When monoclinic rubidium silver mercury selenide RbAgHgSe<sub>2</sub> [C2/m, No. 12] is calculated with PBEsol, the mean atomic volume is 29.1 Å³ per atom.

We ran rSCAN on the (0001) surface of hcp Hf (10.0 Å film) and found that its density of states N(E) averaged over approximately E<sub>F</sub> ± 0.2 eV is 1.229 states/eV per atom.

When the point defect H<sub>O</sub> in tetragonal barium copper oxide BaCu<sub>2</sub>O<sub>2</sub> [I4<sub>1</sub>/amd, No. 141] (1 in 12) is calculated with HSE06 (remark: doubtful: it includes the strain energy of another functional's geometry), the energy of substitution is 4.68 eV.

When the (100) surface of tetragonal magnesium telluride MgTe [P4<sub>2</sub>/mnm, No. 136] (7.8 Å film) is calculated with r2SCAN, the electron affinity is 2.90 eV.

When hexagonal magnesium copper germanide Mg<sub>2</sub>Cu<sub>3</sub>Ge [P6<sub>3</sub>/mmc, No. 194] is calculated with SCAN+rVV10, the density of states N(E) averaged over approximately E<sub>F</sub> ± 0.4 eV is 0.205 states/eV per atom.

We ran MACE-MPA-0 (machine-learned potential) on orthorhombic Hf-Cr-Al compound HfCrAl<sub>4</sub> [Pmma, No. 51] and found that its lowest optical phonon frequency at Γ (imaginary shown as negative) is 65.66 cm-1.

We ran HISS on the (100) surface of tetragonal Ir-Zn compound IrZn<sub>8</sub> [I4/mmm, No. 139] (12.2 Å film) and found that its calculated E<sub>g</sub> is 0.00 eV.

When a 2D slab of rhombohedral zinc telluride ZnTe [R-3m, No. 166] (2 layers) is calculated with rSCAN, the directional harmonic mean hole mass ⟨1/m<sub>h</sub>*⟩⁻¹ is 0.239 m_e.

We ran vdW-DF2 on the point defect S<sub>Se</sub> (2-fold site) in a sheet of gallium selenide GaSe<sub>2</sub> (1 in 48) and found that its E<sub>vac</sub> − E<sub>VBM</sub> is 5.05 eV.

We ran HSE06 on the point defect Al<sub>Ti</sub> (3-fold site) in hexagonal Ti<sub>2</sub>MoC<sub>2</sub>Si [P6<sub>3</sub>mc, No. 186] (1 in 16) and found that its energy of substitution is 2.46 eV.

When tetragonal niobium manganese phosphide NbMn<sub>4</sub>P<sub>2</sub> [P4<sub>2</sub>/mnm, No. 136] is calculated with r2SCAN, the lattice parameter a is 6.712 Å, the lattice constant c is 3.617 Å, the density ρ is 7.635 g/cm^3, the mean NN distance is 2.263 Å and the shortest interatomic contact is 2.191 Å.

When the (110) surface of cubic tantalum oxide TaO [Pm-3m, No. 221] (9.9 Å film) is calculated with HSE06, the calculated E<sub>g</sub> is 0.00 eV.

We ran WC on the (010) surface of orthorhombic Co-Ni-Ga compound Co<sub>5</sub>NiGa<sub>6</sub> [Cmmm, No. 65] (18.1 Å film) (remark: doubtful: it includes the strain energy of another functional's geometry) and found that its surface energy is 1.56 J m⁻².

When the (100) surface of tetragonal Zr-Nb-Ga compound ZrNbGa [P4/nmm, No. 129] (9.6 Å film) is calculated with WC, the vacuum work function is 3.77 eV.

When the neutral point defect Si<sub>Ag</sub> in tetragonal barium magnesium silver silicide BaMg<sub>2</sub>AgSi [I4mm, No. 107] (25-atom cell) is calculated with HSE06, the density of states N(E) averaged over approximately E<sub>F</sub> ± 0.4 eV is 0.320 states/eV per atom.

When the neutral point defect Nb<sub>Ti</sub> in tetragonal Ti-Ta-Nb-Co compound Ti<sub>2</sub>TaNbCo<sub>12</sub> [P4/mmm, No. 123] (32-atom cell) is calculated with r2SCAN, the density of states N(E) averaged over approximately E<sub>F</sub> ± 0.4 eV is 0.925 states/eV per atom.

When trigonal Zn-Al compound Zn<sub>2</sub>Al<sub>7</sub> [P-31m, No. 162] is calculated with PBEsol (remark: without LO-TO splitting), the highest phonon wavenumber at q = 0 (without LO–TO splitting) is 298 cm-1.

We ran r2SCAN on the (10-10) surface of trigonal Ru-Rh compound RuRh [P-3m1, No. 164] (9.3 Å film) and found that its vacuum work function is 4.88 eV.

When RbKNaSb [F-43m] is calculated with PBEsol, the lowest optical phonon frequency at Γ (imaginary shown as negative) is 64.55 cm-1.

When chalcopyrite CuInS<sub>2</sub> [I-42d, No. 122] is calculated with SevenNet-l3i5 (machine-learned potential), the formation energy from the elements is -0.49 eV/atom. In experiments on it, the formation enthalpy is -221.7 kJ/mol, or -0.5744 eV/atom.

We ran HSE06 on Pt substituting for Ge in chalcopyrite ZnGeP2 [I-42d] (1 in 8) and found that its calculated largest E<sub>g</sub> near the Fermi energy is 0.861 eV and its calculated E<sub>gap</sub> (HOMO-LUMO) is 0.000 eV. When undoped ZnGeP2 (I-42d) is measured, the band gap is 2.2 eV.

We ran BEEF-vdW on monoclinic BaAgAlGaSn [C2, No. 5] and found that its calculated E<sub>g</sub> is 0.00 eV.

When the (001) surface of Nb2Pt3 [Immm] (14.2 Å film) is calculated with PBEsol, the surface energy is 2.77 J m⁻².

When a 2D slab of triclinic indium telluride In<sub>2</sub>Te<sub>3</sub> [P1, No. 1] (1 layer) is calculated with HSE06+D3(BJ), the calculated E<sub>g</sub> is 1.42 eV. In the lab, bulk In2Te3 (sphalerite, high-temperature, F-43m) shows a band gap of 1.0 eV (298 K, approximate).

We ran HSE06 on the (100) surface of monoclinic hafnium niobium carbide HfNb<sub>5</sub>C<sub>4</sub> [C2/m, No. 12] (13.2 Å film) (remark: doubtful: it includes the strain energy of another functional's geometry) and found that its surface energy is 2.35 J m⁻².

When a neutral N interstitial in Pd5CuSn2 [Pbam] (32-atom cell, from the pure elements) is calculated with PBEsol, the E<sub>form</sub> is 3.09 eV.

When tetragonal rubidium nickel hydride Rb<sub>2</sub>NiH<sub>4</sub> [I4/mmm, No. 139] is calculated with LDA, the electron effective mass is 0.70 m_e.

We ran r2SCAN+SOC on the (110) surface of monoclinic barium indium germanide Ba<sub>3</sub>In<sub>2</sub>Ge<sub>4</sub> [C2/m, No. 12] (8.4 Å film) and found that its surface energy is 0.61 J m⁻².

We ran r2SCAN on the (010) surface of monoclinic cesium cobalt oxide CsCo<sub>3</sub>O<sub>6</sub> [C2/m, No. 12] (8.4 Å film) and found that its net magnetization is 0.40 μB/atom.

We ran r2SCAN+rVV10 on a sheet of CoTeMoO6 [P21212] (1 layer) (remark: not the ground state) and found that its net magnetization is 0.33 μB/atom.

When K substituting for Sr (site 2 of 2) in Sr3ScTa2O9 [P-3m1] (1 in 6) is calculated with HSE06, the density of states N(E) averaged over approximately E<sub>F</sub> ± 0.4 eV is 0.140 states/eV per atom.

When a neutral Ge interstitial in GeSb4S7 [P-3m1] (36-atom cell) is calculated with rev-vdW-DF2, the greatest distance moved by any host atom is 1.957 Å.